| Compound | Space group | Case | Functional | Remark | Result | experimental value |
|---|---|---|---|---|---|---|
| Sc5InN6 | C2/m | (100) surface, 9.6 Å film | r2SCAN meta-GGA | - | CBM depth below vacuum 2.6 eV | - |
| HgCd2S2Se | P3m1, #156 | - | PET-OMat-S (machine-learned potential) | - | B0 49 GPa | - |
| pyrochlore Sn2Bi2O7 | Fd-3m, #227 | - | BLYP | doubtful: it includes the strain energy of another functional's geometry | formation enthalpy -1.4 eV atom⁻¹ | - |
| Sn2CuAu | P-6m2, #187 | (11-20) slab, d_slab = 10.6 Å | r2SCAN meta-GGA | - | computed VBM–CBM gap 0.0 eV | - |
| α-Zr | P6_3/mmc, #194 | - | DFT (PBE) | - | volume per atom 23 Å^3/atom | volume = 23.28 Å³/atom (diffraction) |
| SnGeSTe | Cm | (010) surface, 6.3 Å film | DFT (PBE) | - | CBM depth below vacuum 4.1 eV | - |
| SnO2 | P6_3mc, #186 | 2D sheet, 2L | HSE06@PBE | - | computed VBM–CBM gap 3.9 eV | bulk SnO2 (P42/mnm): band gap = 3.47 eV (298 K) |
| AlGa3N4 | P3m1, #156 | Ge_N center (site 3 of 4), site fraction 1/16 | DFT (PBE) | doubtful: it includes the strain energy of another functional's geometry | ΔE_sub 5.2 eV | - |
| Sc4InN5 | Immm | - | HSE06 hybrid DFT | - | computed VBM–CBM gap 1.7 eV | - |
| Mg4CdO5 | Cm, #8 | - | DFT (PBE) | - | average electron effective mass 0.32 m0 | - |
| Si2AsP | - | neutral As-on-P antisite (site 1 of 3) in a sheet, 36-atom cell, from the pure elements | DFT (PBE) | - | energy of formation 0.2 eV | - |
| PbCl2 | Fm-3m | - | MACE-MPA-0 (machine-learned potential) | - | volume per atom 29 Å^3/atom | PbCl2 (Pnma): volume = 25.91 Å³/atom (diffraction) |